fluorite-type SnO2 by GGA-PBEsol => G_Hill 63.06 GPa, Hill-averaged Young's modulus 171.8 GPa, elastic stiffness coefficient c11 507.3 GPa, elastic stiffness coefficient c12 59.16 GPa, elastic stiffness coefficient c44 16.67 GPa; vs measured: SnO2 (P42/mnm): shear modulus = 98 GPa (polycrystal, ultrasonic), Young's modulus = 263 GPa (298 K)
ordered K0.5Rb0.5Au [Fm-3m, #225] by GGA-PBEsol => G_Hill 10.61 GPa, Hill-averaged Young's modulus 27.49 GPa, elastic stiffness coefficient c11 29.87 GPa, elastic stiffness coefficient c12 18.68 GPa, elastic stiffness coefficient c44 16.26 GPa, Poisson's ratio (Hill) 0.296